Task: estimate the PET-OMat-S (machine-learned potential) result for La$_{3}$ScAg$_{4}$ (space group Im$\bar{3}$m, cubic) (remark: without LO-TO splitting).
Answer: maximum zone-center phonon frequency (no LO-TO splitting) 119 cm⁻¹

Q: What does PW91 give for Al$_{3}$NP$_{2}$ (space group I$\bar{4}$m2, tetragonal)?
A: The minimum optical phonon frequency ω$_{min}$ at the Γ point (imaginary modes negative) is 126.7 cm⁻¹.

Q: What does optB88-vdW give for tetragonal Mo$_{5}$Si$_{3}$?
A: The density of states within about 0.4 eV of the Fermi energy is 0.893 states/eV per atom.

Task: estimate the MACE-MPA-0 (machine-learned potential) result for LiRuF$_{6}$ (space group R$\bar{3}$, rhombohedral).
Answer: average volume per atom 14.4 A^3/atom

Q: What does rSCAN give for ordered W$_{0.5}$Mo$_{0.5}$N (space group P$\bar{6}$m2, hexagonal) (+1% isotropic strain within the (0001) plane)?
A: The density of states within about 0.2 eV of the Fermi energy is 0.546 states/eV per atom and the mean carrier speed at the Fermi energy is 6.148 10⁵ m/s.

Task: estimate the GGA-PBEsol result for NiPt (space group R$\bar{3}$m, rhombohedral) (FM state).
Answer: average volume per atom 13.0 A^3/atom

Q: What does r²SCAN+rVV10 give for BiTeCl (space group P6$_{3}$mc, hexagonal)?
A: The calculated minimum vertical band gap is 1.522 eV.
In the lab, BiTeCl (P63mc) shows a band gap of 0.77 eV (an absorption edge that doping may raise slightly, at 5 K, by infrared transmission, on thin flakes).

Q: What does GGA-PBEsol give for TaRuO$_{4}$ (space group Cmmm, orthorhombic) (lattice fixed to that of TaNbO$_{4}$)?
A: The mean NN distance is 2.023 angstrom and the average distance from the Ru site to its 6 nearest neighbors is 2.059 angstrom.

Q: What does GGA-PBE give for TiNbC (space group P3m1, trigonal) (-1.5% isotropic strain within the (0001) plane)?
A: The density of states within about 0.2 eV of the Fermi energy is 0.967 states/eV per atom, the mean carrier speed at the Fermi energy is 2.568 10⁵ m/s, the E$_{strained}$ − E$_{unstrained}$ is 8.433 meV per atom and the average of the two in-plane principal stresses (tension taken as positive) is -6.839 GPa.

Q: What does PBE+D2 give for ordered InP$_{0.5}$As$_{0.5}$ (space group R$\bar{3}$m, rhombohedral) (remark: doubtful: it includes the strain energy of another functional's geometry)?
A: The ΔE$_{f}$ is 0.09 eV per atom.

Q: What does PW91 give for Hf$_{3}$CN$_{2}$ (space group P$\bar{3}$m1, trigonal) (remark: doubtful: it includes the strain energy of another functional's geometry)?
A: The ΔE$_{f}$ is -1.69 eV per atom.

Q: What does GGA-PBEsol give for NaLiTa$_{2}$O$_{6}$ (space group Cmmm, orthorhombic) (remark: doubtful: it includes the strain energy of another functional's geometry)?
A: The ΔE$_{f}$ is -2.85 eV per atom.

Q: What does DFT-LDA give for Sn$_{3}$TeSe$_{5}$ (space group P3m1, trigonal) (remark: doubtful: it includes the strain energy of another functional's geometry)?
A: The ΔE$_{f}$ is -0.28 eV per atom.

Q: What does MACE-MPA-0 (machine-learned potential) give for InPS$_{4}$ (space group I$\bar{4}$, tetragonal) (+3% uniaxial deformation along [100])?
A: The average volume per atom is 25.9 A^3/atom.
As measured, unstrained InPS4 (I-4) has a volume of 23.87 Å³/atom (diffraction).

Q: What does GGA-PBE give for Lu$_{2}$InGaO$_{6}$ (space group P$\bar{3}$m1, trigonal)?
A: The electron effective mass is 0.22 m₀.

Task: estimate the PET-OMAD-S (machine-learned potential) result for ordered Ga$_{0.5}$Al$_{0.5}$N (space group P4/mmm, tetragonal) (-3% [001] uniaxial strain, lateral dimensions fixed).
Answer: E$_{strained}$ − E$_{unstrained}$ 10.55 meV per atom and σ (uniaxial, tension positive) -13.77 GPa

Q: What does r²SCAN give for ordered Sn$_{0.2}$Si$_{0.8}$C (space group P3m1, trigonal)?
A: The electron effective mass is 0.33 m₀.

Task: estimate the DFT-LDA result for rock-salt ScSe (space group Fm$\bar{3}$m, cubic).
Answer: ΔE$_{f}$ -1.78 eV per atom

Q: What does GGA-PBE give for K$_{2}$WCl$_{6}$ (space group Fm$\bar{3}$m, cubic)?
A: The average volume per atom is 27.5 A^3/atom.

Q: What does r²SCAN give for In$_{2}$GaP$_{2}$As (space group P3m1, trigonal)?
A: The G$_{H}$ is 36.70 GPa, the Young's modulus (Voigt–Reuss–Hill average) is 93.45 GPa, the elastic stiffness coefficient c$_{11}$ is 122.1 GPa, the elastic stiffness coefficient c$_{12}$ is 42.52 GPa and the elastic stiffness coefficient c$_{13}$ is 37.15 GPa.

Task: estimate the PBE+D3 result for In3Ga4AlN8 (space group Pm).
Answer: harmonic average of the effective mass of holes over crystal directions 0.225 m₀

Task: estimate the SevenNet-0 (machine-learned potential) result for CdZnSSe (space group P3m1) (+2.4% biaxial strain in the (0001) plane).
Answer: minimum optical phonon frequency ω$_{min}$ at the Γ point (imaginary modes negative) 50.05 cm⁻¹

Task: estimate the PET-OMAD-S (machine-learned potential) result for TiO$_{2}$ (space group Pnma, orthorhombic).
Answer: average volume per atom 16.5 A^3/atom
Experimentally, TiO2 (P42/mnm) has a volume of 10.39 Å³/atom (300 K, diffraction).

Q: What does GGA-PBE give for Sb$_{4}$Ga$_{3}$BN$_{8}$ (space group Pm, monoclinic)?
A: The average volume per atom is 15.4 A^3/atom.